Simulation summary

Formula; Symmetry; Case; experimental value; Method; Remark; Calculated E_g^dir [eV]
beta-Si₃N₄; -; under biaxial strain of +1.5% in the (0001) plane; unstrained Si3N4 (c (cubic), Fd-3m): band gap = 4.8 eV; PBE+D3; -; 4.509
Ga₂TeSe; R3m, #160; biaxially strained by -1.5% in the (0001) plane, cell otherwise fixed; GaTe0.5Se0.5 (alloy, monoclinic, C2/m): band gap = 1.8 eV (nanostructure, photoluminescence); HSE06@PBE; doubtful: the step to a band edge, which was taken from another method's bands, may not hold here; 0.937
zinc-blende InSb; F-43m; +0.5% uniaxial strain along [111]; unstrained InSb (zincblende, F-43m): band gap = 0.17 eV (300 K); r²SCAN+rVV10; doubtful: the gap is so narrow that the bands may be crossed or inverted; 0.058
Ga₂AlN₃; Cm, #8; -; Ga2AlN3 (alloy, P63mc): band gap = 4.09 eV (film, photoluminescence peak); PBE0@PBE; -; 4.343
GeSi₃O₈; C2, #5; under biaxial strain of +2% in the (001) plane; -; RPBE; -; 4.828
BaAu₂Se₂; I4/mmm, #139; -; -; r2SCAN; doubtful: the gap is so narrow that the bands may be crossed or inverted; 0.289
In3AlN4; P3m1; -; -; r2SCAN; -; 0.586
GaBNP; P-6m2, #187; -; -; PBE0; -; 1.497
CaH₁₂O₆Br₂; P321, #150; -; -; LAK; -; 4.678
In₂PAs; P-4m2, #115; -; -; PBEsol+D3; -; 0.198
Ga2CS; P3m1; -; -; LDA; -; 1.472
beta-quartz SiO₂; -; under biaxial strain of -0.5% in the (0001) plane; unstrained SiO2 (P42/mnm): optical gap = 8.75 eV (single crystal, 290 K, optical absorption threshold); PBE0@PBE; -; 8.381
Ge₃Si₃N₈; C2, #5; uniaxial strain ε = +2.4% along [001]; -; HSE03; -; 4.348
fluorite ZrO₂; -; -; ZrO2 (monoclinic, P21/c): smallest direct gap = 5.3 eV (electron energy loss spectroscopy); r²SCAN+rVV10; -; 4.263
RbBiTe2; P63/mmc; -; -; PBE; -; 1.349
hexagonal GeSb₄Te₇; -; -; -; LDA; doubtful: the gap is so narrow that the bands may be crossed or inverted; 0.091
Sn₂HfTiO₆; I4mm, #107; in the Ge₂HfTiO₆ lattice; -; HSE03; -; 2.938
Y₂Al₃N₅; R-3m, #166; -; -; PBE; -; 1.544
Al₃PAs₂; P3m1, #156; -; -; r²SCAN+D3(BJ); -; 2.568
HfSnO4; P-4m2; -; -; HSE06; -; 3.576
YScSi₂O₇; C2, #5; under biaxial strain of +1% in the (010) plane; -; PBE0; -; 7.563
HfSiO₄; Cmmm, #65; under biaxial strain of -2% in the (001) plane; -; GW (G0W0@PBE); -; 3.920
chalcopyrite CuInS2; I-42d; -; band gap = 1.5 eV (chalcopyrite); PBEsol+D3(BJ); doubtful: the gap is so narrow that the bands may be crossed or inverted; 0.099
SnSiO₄; Cmmm, #65; -; -; RPBE; -; 1.212